ordered In0.5Ga0.5P [Cmmm], 3/3 SL by SCAN+rVV10 (remark: doubtful) -> conduction-band effective mass 0.13 m_0 [experiment: In0.5Ga0.5P (alloy, F-43m): electron mass 0.092 m_e (film, optically detected cyclotron resonance)]
ordered Ga0.5Al0.25In0.25Se0.5S0.5 [P3m1], 1/1 SL by MGGAC -> conduction-band effective mass 0.72 m_0
CsNaZn2AsP [P4mm], 1 + 1 superlattice by mTASK -> conduction-band effective mass 0.24 m_0
KCuC2 [P42/mmc] by MS-PBEl -> conduction-band effective mass 0.44 m_0
ordered Ba0.5Sr0.5S3 [Pc], 2/2 SL by r²SCAN -> conduction-band effective mass 0.92 m_0
AgCuAlGaSe2Te2 [P2], 2/2 SL by GGA-PBEsol -> conduction-band effective mass 0.07 m_0
AgScS2 [I-42d] by TASK -> conduction-band effective mass 1.12 m_0
AcHClI [R3m] by LMBJ -> conduction-band effective mass 0.77 m_0
CsKNb2N4 [F-43m] by r²SCAN -> conduction-band effective mass 0.36 m_0
TiSiO4 (titanium orthosilicate) [I41md] by MS1 -> conduction-band effective mass 2.25 m_0
SiGeS4 [I-4], 1 + 1 superlattice by GGA-PBEsol -> conduction-band effective mass 0.79 m_0
ordered BaMo0.5W0.5O4 [P2/c], 2/2 SL by r²SCAN -> conduction-band effective mass 2.47 m_0